Simulation summary

Task: estimate the PBE result for an ultrathin sheet of BiSBr.
Answer: average electron effective mass 0.16 mₑ

Task: estimate the LDA result for MnCoPt4Al2 (R-3m) (at a pressure of 10 GPa).
Answer: net spin moment 0.68 μB/atom

Task: estimate the PBE+D3(BJ) result for vacancy-ordered double perovskite Cs2SnCl6 (Fm-3m) (-1% biaxial strain in the (001) plane).
Answer: theoretical E_g (direct) 2.602 eV
Experiment gives unstrained Cs2SnCl6 (cubic vacancy-ordered double perovskite, Fm-3m) an optical gap of 3.97 eV (powder, UV-visible reflectance/absorption).

Q: What does PBEsol give for RuScAl2O6 (R3)?
A: The average DOS within approximately ±0.2 eV of the Fermi level is 0.546 states/eV per atom, the spin polarization around the Fermi energy is -99.48 % and the maximum spin magnetic moment on a single atom is 0.591 Bohr magnetons.

Task: estimate the PBE result for h-BN (P63/mmc) (at 0.5 GPa) (remark: doubtful).
Answer: orientationally averaged effective hole mass (harmonic average) 0.935 mₑ

Q: What does SevenNet-0 (machine-learned potential) give for HfGeO4 (C2/m)?
A: The polycrystalline shear modulus in the Voigt-Reuss-Hill approximation is 40.74 GPa, the Young's modulus (Voigt–Reuss–Hill average) is 111.6 GPa, the Poisson's ratio from the Hill-averaged bulk and shear moduli is 0.369, the speed of sound (longitudinal, polycrystalline) is 5.438 km s⁻¹, the v_t (polycrystal) is 2.474 km s⁻¹ and the Θ_D (elastic) is 352.2 K.

Task: estimate the PW91 result for Cd2SSe (P3m1).
Answer: theoretical E_g (direct) 0.618 eV

Task: estimate the PW91 result for Li2Co3SbO8 (R-3m).
Answer: theoretical E_g (direct) 0.825 eV

Task: estimate the PET-OMAD-S (machine-learned potential) result for CdPbS2 (R3m) (remark: without LO-TO splitting).
Answer: highest phonon wavenumber at q = 0 (without LO–TO splitting) 280 1/cm

Q: What does r2SCAN+D3(BJ) give for Ga3PAs2 (P3m1)?
A: The theoretical E_g (direct) is 1.542 eV.

Q: What does GFN1-xTB (tight binding) give for NbWS4 (P-3m1) ((0001)-plane biaxial strain: -2.25%)?
A: The theoretical band-gap energy is 0.00 eV.

Q: What does MACE-MPA-0 (machine-learned potential) give for TiSbSe2Te2 (Pm)?
A: The formation enthalpy is -0.54 eV atom⁻¹.